tetragonal Zr4GaSi [I422, No. 97] was studied in HISS, where its atomic volume equals 20 Å3/atom.

Within HSE, tetragonal Ni6AgBi [P4/mmm, No. 123] (remark: doubtful) is found to have an atomic volume of 13 Å3/atom.

triclinic HgGa2Te2Se2 [P1, No. 1] was studied in r²SCAN, where its atomic volume equals 29 Å3/atom.

W3MoC4 [Imm2] was studied in r²SCAN, where its atomic volume equals 10 Å3/atom.

rhombohedral ScInTe2 [R3m, No. 160] was studied in r²SCAN, where its atomic volume equals 31 Å3/atom.

TiTe4 [P4/mcc] was studied in PET-OMat-S (machine-learned potential), where its atomic volume equals 29 Å3/atom.

tetragonal NbV5C4 [P4/m, No. 83] was studied in LDA, where its atomic volume equals 9 Å3/atom.

Within GGA-PBEsol, Sr3Hg2Ge2 [Immm] is found to have an atomic volume of 29 Å3/atom.

ZrSSe [P2/m] was studied in rVV10, where its atomic volume equals 25 Å3/atom.

Within PET-OMat-S (machine-learned potential), monoclinic ordered Si4Sn0.5Ge0.5C3 [Pm, No. 6] is found to have an atomic volume of 13 Å3/atom.

Within MACE-MPA-0 (machine-learned potential), SnGeTe3 [Ima2] (remark: doubtful: it relaxed to a cell whose proportions differ from the given one's by over 8%) is found to have an atomic volume of 35 Å3/atom.

Within PET-OMAD-S (machine-learned potential), monoclinic ordered Zn0.125Cd0.375Hg0.5Te [Cm, No. 8] is found to have an atomic volume of 34 Å3/atom.

orthorhombic ordered Ta0.5Nb0.5Au2 [Cmmm, No. 65] was studied in HSE, where its atomic volume equals 17 Å3/atom.

Within r2SCAN+D3(BJ)-ATM, tetragonal LaVO4 [I41/a, No. 88] is found to have an atomic volume of 13 Å3/atom. In experiments on LaVO4 (P21/c), the volume is 13.90 Å³/atom (293 K, diffraction).

YGaSc4Al4N10 [C2] was studied in GGA-PBEsol, where its atomic volume equals 10 Å3/atom.

Within MACE-MPA-0 (machine-learned potential), monoclinic Ir2Co5 [C2/m, No. 12] is found to have an atomic volume of 12 Å3/atom.

rhombohedral Sn2Te2Se [R-3m, No. 166] was studied in LDA, where its atomic volume equals 28 Å3/atom.

Within GGA-PBEsol, monoclinic BaTa2Se6 [C2/m, No. 12] is found to have an atomic volume of 30 Å3/atom.

Within r2SCAN+D3(BJ), orthorhombic As [Imma, No. 74] is found to have an atomic volume of 21 Å3/atom. Experiment gives As (R-3m) a volume of 21.33 Å³/atom (78 K, diffraction).

tetragonal CaCu9Cd2 [P4/mbm, No. 127] was studied in PET-OMat-S (machine-learned potential), where its atomic volume equals 15 Å3/atom.

Within SevenNet-0 (machine-learned potential), cubic Hf3ZrN [Pm-3m, No. 221] is found to have an atomic volume of 19 Å3/atom.

Ta2NbW9 [Immm] was studied in r2SCAN+SOC, where its atomic volume equals 16 Å3/atom.

Within GGA-PBEsol, Ir4Ru5 [I4/mmm] is found to have an atomic volume of 14 Å3/atom.

Within LDA, orthorhombic Fe2Ni3Al3 [Amm2, No. 38] (remark: doubtful) is found to have an atomic volume of 11 Å3/atom.